* Al3InPAs2Sb in Pmm2: PBE mean electron mass 0.10 electron masses
* Mg4CdS5 in R3m, (11-20) surface, 8.1 Å film: PBE surface energy 0.51 J/m²
* GaAl2P3 in Imm2: PBE volume 20.9 Å³ per atom
* bcc Fe in Im-3m: PW91 net moment 2.29 μB per atom [experimental value: saturation moment per atom 2.219 μB (bcc, extrapolated to 0 K)]
* LaRu$_3$Si$_2$ in P6/mmm: PET-MAD-S 1.6 (machine-learned potential) volume 16.7 Å³ per atom [experimental value: LaRu3Si2 (P63/m): volume 16.55 Å³/atom (diffraction)]
* Ba$_2$Sc$_4$HfZrO$_{12}$ in Pm: PBEsol density 6.068 g/cm³, mean distance to the nearest neighbour 2.127 Å, lattice constant a 5.404 Å, lattice constant b 8.202 Å, lattice constant c 5.657 Å, β of the conventional cell 90.09 °
* ScNbPTe$_2$ in R3m, two-dimensional crystal, 3-layer: LDA (remark: doubtful) work function 4.86 eV
* AgCuSn (001) surface in I4/mmm, 18.9 Å thick: PET-OMat-S (machine-learned potential) surface energy 0.46 J/m²
* PdNi (10-10) surface in R-3m, 6.1 Å thick: PBEsol work function 5.06 eV
* WSiC$_2$ in P6$_3$mc, neutral C vacancy (next to 3 Si and 1 W), simulation box of 32 atoms: AM05 density of states within about 0.4 eV of the Fermi level 0.418 states/eV per atom
* HfTa2C3 in P-3m1, neutral Ta-on-Hf antisite, 24-atom cell, from the pure elements: r2SCAN defect formation energy 1.14 eV
* In$_2$Ga$_2$S$_3$Se in P3m1, neutral In vacancy (next to 1 Ga and 3 Se), 32-atom supercell, elemental reference states: SevenNet-0+D3(BJ) (machine-learned potential) defect formation energy 2.40 eV
* Cu3Au-type Pt$_3$Mn (111) surface, 4.5 Å thick: WC (remark: doubtful: it includes the strain energy of another functional's geometry) surface energy 1.97 J/m²
* alpha-gallium oxide (0001) surface in R-3c, 9.1 Å thick: PBE+D3(BJ) electron affinity 4.21 eV [experimental value: Ga2O3 (β): electron affinity 4 eV (bulk)]
* InGa$_2$SbBi$_2$ in P3m1, neutral Sb vacancy, simulation box of 24 atoms: r2SCAN mean outward shift of the defect site's first shell of neighbours -0.348 Å, largest shift of a host atom 0.813 Å
* YNbSi$_4$ in Amm2: PBEsol lattice constant a 3.646 Å, lattice constant b 3.643 Å, lattice constant c 15.17 Å
* SnPb$_3$O$_4$, two-dimensional crystal: PBE (remark: doubtful: it includes the strain energy of another functional's geometry) energy of formation -1.13 eV per atom
* BiSb$_3$STe$_5$ in Cm, neutral Te vacancy (site 1 of 5), 30-atom supercell, elemental reference states: PET-OMat-S+D3(BJ) (machine-learned potential) defect formation energy 1.45 eV
* Sr$_6$SnGeO$_2$ in P4/mmm: PBE (remark: doubtful: it includes the strain energy of another functional's geometry) energy of formation -1.43 eV per atom
* CdHg$_2$Te$_3$ in P3m1, neutral Cd-on-Te antisite (next to 4 Hg), 24-atom supercell, elemental reference states: LDA (remark: doubtful: it includes the strain energy of another functional's geometry) defect formation energy 1.58 eV
* zinc blende SnGe (110) surface, d$_{slab}$ = 4.4 Å, hydrogen termination: r2SCAN electron affinity 3.41 eV
* In$_4$Al$_3$GaS$_3$Se$_5$ in Pm: HSE06@PBE calculated band gap 1.73 eV
* α-tin monoxide in P4/nmm, two-dimensional crystal, 3-layer: PBE+D3 electron affinity 3.81 eV [experimental value: SnO (P4/nmm): electron affinity 3.8 eV (printed film about 4 nm thick, UPS)]
* anatase hafnium oxide (001) surface, 13.1 Å thick: HSE06@PBE ionization potential 7.12 eV
* tetradymite (Bi$_2$Te$_2$S) in R-3m, two-dimensional crystal, 1 monolayer: r2SCAN+D3(BJ) calculated smallest direct gap 1.519 eV [experimental value: bulk Bi2Te2S (R-3m): band gap 0.22 eV (polycrystal, from the Seebeck coefficient against temperature)]
* LiNbO3-type zinc metagermanate, Bi atom occupying a Zn lattice site, Bi doping level: 25%: r2SCAN lattice constant a 5.183 Å, lattice constant c 13.39 Å, mean distance from the doped site to its 3 nearest neighbours 2.309 Å, change in volume per atom 9.004 %
* LaFeSi in P4/nmm, (101) surface, 10.5 Å film: PBEsol (remark: doubtful) mean distance to the nearest neighbour 2.451 Å, distance between the film's outermost nuclei 9.654 Å, shortest distance between two atoms 2.253 Å
* In$_2$GaPAs$_2$ in Imm2, neutral In-on-Ga antisite, simulation box of 30 atoms: HSE03 calculated widest gap near the Fermi level 0.828 eV, calculated gap between filled and empty levels 0.828 eV
* YSc$_3$In$_4$O$_{12}$ in R3: PBE volume 12.9 Å³ per atom
* In$_2$AlPAs$_2$ in P3m1: MACE-MPA-0 (machine-learned potential) lowest optical phonon at the zone centre (negative if imaginary) 49.89 cm⁻¹
* Hf$_3$ZrTi$_2$N$_6$ in P-1, vanadium atom occupying a Ti lattice site, 1 out of 4: PBEsol density of states within about 0.4 eV of the Fermi level 0.370 states/eV per atom, spin polarisation near the Fermi level -0.13 %, largest spin moment on one atom 0.762 μB
* AlB$_2$N$_3$ (010) surface in Cc, 4.0 Å thick: HSE06@PBE electron affinity 2.84 eV